Simulation summary

1. VS<sub>2</sub>O<sub>8</sub> [R3, #146], neutral missing O atom (site 3 of 8), 33 atoms per supercell: r²SCAN+D3(BJ) computed widest band gap in the vicinity of the Fermi level 0.773 eV, computed energy separation between the highest filled and lowest empty states 0.641 eV
2. WMoS2Se2 [P3m1], neutral Mo-on-W antisite, 24-atom cell: DFT (LDA) computed widest band gap in the vicinity of the Fermi level 0.681 eV, computed energy separation between the highest filled and lowest empty states 0.681 eV [observed: WMoS2Se2 (alloy, P63/mmc): optical gap = 1.74 eV (nanostructure, UV-Vis absorbance)]
3. LiLa<sub>4</sub>AuO<sub>8</sub> [Cmmm, #65], La-site Ba (site 2 of 2), 1 in every 8 substituted: DFT-PBEsol computed widest band gap in the vicinity of the Fermi level 1.663 eV, computed energy separation between the highest filled and lowest empty states 0.000 eV
4. Ge<sub>3</sub>N<sub>4</sub> [I-43d, #220], neutral F in an interstitial position, 28 atoms per supercell: rSCAN computed widest band gap in the vicinity of the Fermi level 1.662 eV, computed energy separation between the highest filled and lowest empty states 0.000 eV
5. Ga6Te3SeS2, neutral Te-on-S antisite in a sheet, 36-atom cell: rev-vdW-DF2 computed widest band gap in the vicinity of the Fermi level 1.063 eV, computed energy separation between the highest filled and lowest empty states 1.063 eV
6. SnSi<sub>4</sub>C<sub>5</sub> [I-4m2, #119], neutral Sn self-interstitial, 50 atoms per supercell: DFT-PBE computed widest band gap in the vicinity of the Fermi level 0.333 eV, computed energy separation between the highest filled and lowest empty states 0.051 eV
7. w-BN [P63mc], C substituting for N, 1 in 18: DFT (LDA) computed widest band gap in the vicinity of the Fermi level 4.613 eV, computed energy separation between the highest filled and lowest empty states 0.000 eV [observed: undoped BN (hexagonal, P63/mmc): band gap = 5.9 eV (direct)]
8. Li<sub>4</sub>GeSiS<sub>6</sub> [Cm, #8], neutral missing S atom (site 3 of 4), 36 atoms per supercell: PBE0@PBE computed widest band gap in the vicinity of the Fermi level 3.443 eV, computed energy separation between the highest filled and lowest empty states 3.443 eV
9. Sc<sub>3</sub>InN<sub>4</sub> [I4/mmm, #139]: PBEsol0 computed widest band gap in the vicinity of the Fermi level 2.249 eV, computed energy separation between the highest filled and lowest empty states 2.249 eV
10. CdZnSeTe [R3m]: HSE06@PBE computed widest band gap in the vicinity of the Fermi level 1.350 eV, computed energy separation between the highest filled and lowest empty states 1.350 eV
11. LiBiO<sub>3</sub> [R-3, #148]: DFT-HSE06 computed widest band gap in the vicinity of the Fermi level 2.658 eV, computed energy separation between the highest filled and lowest empty states 2.658 eV [observed: LiBiO3 (Pccn): optical gap = 1.7 eV (diffuse reflectance)]
12. CuGaW<sub>2</sub>O<sub>8</sub> [P2, #3]: DFT-HSE06 computed widest band gap in the vicinity of the Fermi level 1.471 eV, computed energy separation between the highest filled and lowest empty states 1.471 eV
13. Mg2ZnO3 [P-3m1], Sb substituting for Zn, 1 in 6: DFT-HSE06 computed widest band gap in the vicinity of the Fermi level 2.133 eV, computed energy separation between the highest filled and lowest empty states 0.000 eV
14. Cu3TaSe3S [R3m], Sn substituting for Ta, 1 in 4: DFT-PBEsol computed widest band gap in the vicinity of the Fermi level 1.252 eV, computed energy separation between the highest filled and lowest empty states 0.000 eV
15. Li2TaSbO6 [R3], Mo substituting for Ta, 1 in 4: DFT-PBEsol computed widest band gap in the vicinity of the Fermi level 2.348 eV, computed energy separation between the highest filled and lowest empty states 0.000 eV
16. HfZrSSe<sub>3</sub> [P3m1, #156], neutral Se-on-S antisite defect, 24-atom simulation cell, +0.75% equibiaxial strain parallel to (0001): HSE06@PBE computed widest band gap in the vicinity of the Fermi level 1.001 eV, computed energy separation between the highest filled and lowest empty states 1.001 eV
17. SnMgO<sub>2</sub> [P2<sub>1</sub>/m, #11], neutral missing O atom (next to 3 Mg and 1 Sn), 32 atoms per supercell: DFT-r2SCAN (remark: doubtful) computed widest band gap in the vicinity of the Fermi level 0.792 eV
18. half-Heusler ZrCoSb [F-43m], Te substituting for Sb, 1 in 8: AM05 (remark: doubtful) computed widest band gap in the vicinity of the Fermi level 1.071 eV
19. Mg<sub>6</sub>S<sub>5</sub>Se [P3m1, #156], neutral S self-interstitial, 36 atoms per supercell: PBE+D4 computed widest band gap in the vicinity of the Fermi level 2.167 eV, computed energy separation between the highest filled and lowest empty states 2.167 eV
20. Cs<sub>2</sub>Mg<sub>2</sub>Br<sub>3</sub>I<sub>3</sub> [P-6m2, #187]: DFT-HSE06 computed widest band gap in the vicinity of the Fermi level 4.667 eV, computed energy separation between the highest filled and lowest empty states 4.667 eV
21. MgCdS<sub>2</sub> [R-3m, #166], neutral O in an interstitial position, 28 atoms per supercell: PW91 computed widest band gap in the vicinity of the Fermi level 1.551 eV, computed energy separation between the highest filled and lowest empty states 1.551 eV
22. K<sub>2</sub>H<sub>4</sub>PN [Pm, #6], K-site Rb (14-fold site), 1 in every 8 substituted: HSE06@PBE computed widest band gap in the vicinity of the Fermi level 3.044 eV, computed energy separation between the highest filled and lowest empty states 3.044 eV
23. WMo<sub>3</sub>Se<sub>2</sub>Te<sub>6</sub> [P3m1, #156]: r²SCAN+rVV10 computed widest band gap in the vicinity of the Fermi level 0.268 eV, computed energy separation between the highest filled and lowest empty states 0.268 eV
24. MgGeN2 [P3m1], under +2% of biaxial strain in the (0001) plane (on the ordered crystal's own axes): B3LYP computed widest band gap in the vicinity of the Fermi level 1.577 eV, computed energy separation between the highest filled and lowest empty states 1.577 eV [observed: MgGeN2 (Pna21): band gap = 4.28 eV (film, optical transmittance)]
25. SnSi3O8 [Cmmm], N substituting for O (next to 2 Si and 1 Sn), 12.5% N: TASK computed widest band gap in the vicinity of the Fermi level 3.876 eV, computed energy separation between the highest filled and lowest empty states 1.360 eV
26. Cs<sub>2</sub>P<sub>3</sub> [Fmmm, #69], Cs-site Sr (10-fold site), with 12.5% strontium: rSCAN (remark: doubtful) computed widest band gap in the vicinity of the Fermi level 0.739 eV
27. SnGe<sub>3</sub>Si<sub>2</sub>N<sub>8</sub> [Pm, #6]: PBE+D3 computed widest band gap in the vicinity of the Fermi level 2.403 eV, computed energy separation between the highest filled and lowest empty states 2.403 eV
28. Zn<sub>5</sub>SSe<sub>2</sub>Te<sub>2</sub> [Imm2, #44]: DFT-PBEsol computed widest band gap in the vicinity of the Fermi level 0.983 eV, computed energy separation between the highest filled and lowest empty states 0.983 eV
29. calcite-type CoCO<sub>3</sub>, neutral missing Co atom, 30 atoms per supercell: DFT-PBEsol (remark: not the ground state; doubtful) computed widest band gap in the vicinity of the Fermi level 0.798 eV
30. K<sub>2</sub>CaC<sub>2</sub>O<sub>6</sub> [C2/m, #12], neutral missing O atom, 33 atoms per supercell: optB86b-vdW computed widest band gap in the vicinity of the Fermi level 3.184 eV, computed energy separation between the highest filled and lowest empty states 3.184 eV
31. ilmenite-type LiAsO3 [R-3], P substituting for O, 1 in 24: HSE06@PBE (remark: doubtful: the cells may differ in a second way, such as a distortion that only some of them made, so their differences needn't come from the stated change) computed widest band gap in the vicinity of the Fermi level 2.276 eV, computed energy separation between the highest filled and lowest empty states 2.276 eV
32. hexagonal La2O3 [P-3m1]: HSE06@PBE computed widest band gap in the vicinity of the Fermi level 5.621 eV, computed energy separation between the highest filled and lowest empty states 5.621 eV [observed: band gap = 5.4 eV]